Computed values

Compound	Space group	System	Method	Result	expt.
ε-SnAg₃	-	biaxial ε∥ = +1.6%, (010) plane	DFT-PBE	lattice constant a 4.975 Å; lattice constant b 5.970 Å; lattice constant c 5.318 Å; density 9.301 g/cm³; mean distance to the nearest neighbour 2.979 Å; shortest distance from Ag to its first shell of neighbours 2.974 Å	SnAg3 (Pmmn): a = 4.78, b = 5.968, c = 5.184 Å (diffraction, on the paper's own axes); unstrained SnAg3 (Cu3Ti type (oP8), Pmmn): density = 9.93 g/cm³
ordered Sc₀.₈In₀.₂N	#139	biaxial ε∥ = +1.5%, (001) plane	DFT-PBE	lattice constant a 3.266 Å; lattice constant c 22.67 Å; density 5.006 g/cm³; mean distance to the nearest neighbour 2.236 Å; shortest distance from Sc to its first shell of neighbours 2.200 Å; longest distance from Sc to its first shell of neighbours 2.311 Å	-